First-principles data

- ZrTe2 (R-3m): HSE06+D3(BJ) computed band gap 0.0 eV
- SrMg5Sn2O (Cm, #8): HSE06 computed band gap 0.0 eV
- Pb3SnMgTe5 (R3m): vdW-DF2 computed band gap 0.6 eV
- tantalum(IV) telluride (R-3m, #166): HSE06+D3(BJ) computed band gap 0.0 eV [measured: TaTe2 (C2/m): band gap = 0 eV (metallic, no gap)]
- barium monoaluminate (P6322, #182), biaxially strained by +2.4% in the (0001) plane, cell otherwise fixed: PBE0 computed band gap 6.1 eV [measured: BaAl2O4 (P63): optical gap = 6.5 eV (roughly, at 10 K, by ultraviolet excitation spectroscopy, on a powder)]
- CBr2Se4 (Pna21, #33), under uniaxial strain of +0.75% in the [010] direction: HSE06+D3 computed band gap 2.5 eV
- Ag2HgSiS4 (Pmn21, #31), (001) plane strained biaxially by -3%: PBEsol computed band gap 0.5 eV
- Mo3TiS7Te (Pm, #6): optPBE-vdW computed band gap 0.0 eV